Computed values

With HSE03, we obtain for CdHgSe₂ in P4/mmm, tetragonal a volume per atom of 23 A^3/atom.
With HISS, we obtain for VCr₃Se₅S in P1, triclinic a volume per atom of 20 A^3/atom.
As measured, CaF2 (Fm-3m) has a volume of 13.59 Å³/atom (298 K, diffraction). With WC, we obtain for CaF2 in Fm-3m a volume per atom of 13 A^3/atom.
When RuAl (Pm-3m) is measured, the volume is 13.39 Å³/atom (diffraction). Calculations on ruthenium aluminide in Amm2, orthorhombic with DFT-PBEsol yield a volume per atom of 15 A^3/atom.